DFT results

TlGaSTe (space group P3m1), +2% isotropic strain within the (0001) plane; HSE06+D3(BJ); mean density of states in a window of roughly ±0.2 eV centred on E_F: 0.041 states/eV per atom
SnSi₄C₃Ge₂ (space group Imm2); rev-vdW-DF2; volume per atom: 16.2 Å³ per atom
Ti2NiAl3 (space group R-3m), on the lattice of Hf2NiAl3; r2SCAN meta-GGA; mean nearest-neighbour distance: 2.694 Å; ⟨d⟩ from the Ti site to its 16 NNs: 3.054 Å
iron zinc lead oxide FeZnPb₂O₆ (space group R3), +1.5% uniaxial deformation along [0001]; r2SCAN meta-GGA; mean lateral strain ε_lat: -0.387 %
ordered K₃Zn₀.₅Cd₀.₅H₅ (space group I4̄2m), -2% isotropic strain within the (001) plane; rSCAN; theoretical smallest direct gap: 4.054 eV
Co3Zn (space group R-3m); r2SCAN meta-GGA; net spin moment: 1.30 μB/atom
CsK3S2 (space group Ibam); MACE-MPA-0 (machine-learned potential); polycrystalline transverse sound velocity: 1.962 km/s; Debye characteristic temperature from elastic data: 193.8 K
2H-CdI₂; rev-vdW-DF2; volume per atom: 36.0 Å³ per atom [expt.: CdI2 (P3m1): volume = 35.47 Å³/atom (diffraction)]
Mn₆FeCo₅ intermetallic (space group Immm); GGA-PBEsol; volume per atom: 11.0 Å³ per atom
Sc₄Sb₂PSe (space group P4/mmm), constrained to the Sc₄As₂PSe lattice; r2SCAN meta-GGA; bulk modulus K: 128 GPa
Sc₂In₂BN₅ (space group R3m); GGA-PBEsol; volume per atom: 10.6 Å³ per atom
SiAl₂C (space group R3̄m); vdW-DF3-opt2 (remark: doubtful: it includes the strain energy of another functional's geometry); formation energy from the elements: 0.07 eV/atom
MnFe (space group R-3m); PET-OMat-S (machine-learned potential); volume per atom: 11.1 Å³ per atom
magnesium copper tin selenide MgCu₂SnSe₄ (space group I4̄); PET-OMAD-S (machine-learned potential); stiffness matrix element C44: 28.32 GPa; ν_VRH: 0.350; longitudinal sound velocity v_l (polycrystalline): 4.020 km/s; polycrystalline transverse sound velocity: 1.930 km/s; Debye characteristic temperature from elastic data: 225.4 K
GeZrO₃ (space group Pm3̄m); GGA-PBEsol; formation energy from the elements: -2.11 eV/atom
strontium gold arsenide SrAuAs (space group P6₃/mmc); vdW-DF-C09; formation energy from the elements: -0.94 eV/atom